## Mg1 O6 Pb1 Zr2 (space group Pmm2, #25)
GGA-PBEsol results
hole mass (harmonic mean over directions): 1.642 m_e

## S3 Se1 Sn2 (space group P3m1, #156), at 4 GPa
PBE+D3(BJ) results
remark: without LO-TO splitting
highest zone-center phonon: 347 cm-1

## PrCrRe3Si2 (space group Pnnm)
GGA-PBE results
lattice constant a: 7.131 Å
lattice constant b: 15.69 Å
lattice constant c: 4.162 Å

## Cu2 Ga1 In1 O4 (space group C2/m, #12)
vdW-DF results
remark: doubtful
hole mass (harmonic mean over directions): 3.266 m_e

## C15 NbCr2 (space group Fd-3m), +1.2% biaxial strain in the (001) plane
PET-OMAD-S (machine-learned potential) results
volume: 13.6 Å³/atom
observed: unstrained NbCr2 (Fd-3m): volume = 14.13 Å³/atom (diffraction)

## Hf1 O8 Zr3 (space group Pmm2, #25), +0.8% (100) biaxial strain
PET-OMat-S (machine-learned potential) results
energy relative to the unstrained cell: 1.197 meV/atom
mean in-plane stress, positive in tension: 2.018 GPa

## GeSi11 (space group C2)
r2SCAN+rVV10 results
hole mass (harmonic mean over directions): 0.212 m_e

## Hf1 O5 W1 (space group Pm, #6)
PET-MAD-S 1.6 (machine-learned potential) results
volume: 13.5 Å³/atom